DFT results

At the GGA-PBEsol level, a two-dimensional (2D) nanosheet of Mo3SSe5 (remark: doubtful) shows an E_vac − E_CBM of 3.7 eV. According to RPBE, zinc-blende CuCl (F-43m) (-2% uniaxial strain along [001]) (remark: without LO-TO splitting) has a top zone-centre optical mode of 108 cm⁻¹. When unstrained CuCl (F-43m) is measured, the highest zone-centre phonon is 166 cm⁻¹ (4.2 K, inelastic neutron scattering). At the r²SCAN level, NbSiC2 (#156) (-1.2% [0001] uniaxial strain) shows an average volume per atom of 12 Å³/atom. According to GW (G₀W₀@PBE), AuCsSe (#63) has a theoretical Eg^dir of 2.998 eV. At the GGA-PBEsol level, NiFeB2 (#109) shows a mass density of 7.282 g/cc and a mean nearest-neighbor separation of 1.933 Å. According to PET-OMat-S (machine-learned potential), YHg (Pm-3m) (+2% biaxial strain in the (001) plane, other dimensions held) has an elastic strain energy of 8.538 meV/atom and a mean in-plane stress σ∥ (positive = tensile) of 2.537 GPa. According to revTPSS, TiSi3Ge4 (P-43m) has an electron effective mass m* of 0.41 m_0. According to PET-OMAD-S (machine-learned potential), ReSnTe4 (#10) (remark: doubtful: it relaxed to a cell whose proportions differ from the given one's by over 8%) has a softest optical mode frequency at q = 0 (negative if unstable) of 46.06 cm⁻¹. At the LDA level, GeSi2O6 (C2) (+1.2% biaxial strain in the (010) plane) shows a theoretical bandgap energy of 4.7 eV. According to GGA-PBE, KLi6BiO6 (R-3m) (+1.5% uniaxial strain along [1-100]) has an average volume per atom of 11 Å³/atom. In the lab, unstrained KLi6BiO6 (R-3m) shows a volume of 10.65 Å³/atom (293 K, diffraction). At the GGA-PBEsol level, Ba2SrWO6 (R-3) shows a low-frequency dielectric constant of 31. At the r²SCAN+rVV10 level, Ga2YN3 (#164) shows an electron effective mass m* of 0.34 m_0.